Q: What does revTPSS give for xenotime O4PY (I4_1/amd) (remark: without LO-TO splitting)?
A: The highest-frequency Γ mode without LO–TO splitting is 1035 cm-1.
In the lab, it shows a highest zone-centre phonon of 1056 cm⁻¹ (295 K, micro-Raman).

Task: estimate the rVV10 result for cubic Cu3N (remark: without LO-TO splitting).
Answer: highest-frequency Γ mode without LO–TO splitting 611 cm-1
Experiment gives Cu3N (cubic anti-ReO3, Pm-3m) a highest zone-centre phonon of 629.1 cm⁻¹ (film, FTIR reflectivity and transmissivity).

Task: estimate the BEEF-vdW result for zincblende GaN (remark: without LO-TO splitting).
Answer: highest-frequency Γ mode without LO–TO splitting 512 cm-1
In experiments on it, the highest zone-centre phonon is 552 cm⁻¹.

Task: estimate the r²SCAN+D4 result for HoO4P (I4_1/amd) (remark: without LO-TO splitting).
Answer: highest-frequency Γ mode without LO–TO splitting 1068 cm-1
Experiment gives it a highest zone-centre phonon of 1057 cm⁻¹ (Raman).

Task: estimate the PBEsol, harmonic, on the crystal relaxed again in that result for rock-salt LaS (Fm-3m) (remark: without LO-TO splitting).
Answer: highest-frequency Γ mode without LO–TO splitting 268 cm-1

Q: What does vdW-DF3-opt2 give for rocksalt CNb (remark: without LO-TO splitting)?
A: The highest-frequency Γ mode without LO–TO splitting is 532 cm-1.
As measured, it has a zone-centre TO phonon of 17 THz (zone-centre optical mode, TO and LO not distinguished).

Task: estimate the AM05 result for KF (Fm-3m) (remark: without LO-TO splitting).
Answer: highest-frequency Γ mode without LO–TO splitting 162 cm-1
In experiments on it, the highest zone-centre phonon is 185.8 cm⁻¹.

Task: estimate the RPBE result for B1 AgBr (remark: without LO-TO splitting).
Answer: highest-frequency Γ mode without LO–TO splitting 44 cm-1
Measurements on AgBr (Fm-3m) find a highest zone-centre phonon of 85 cm⁻¹ (25 K, far-infrared reflection).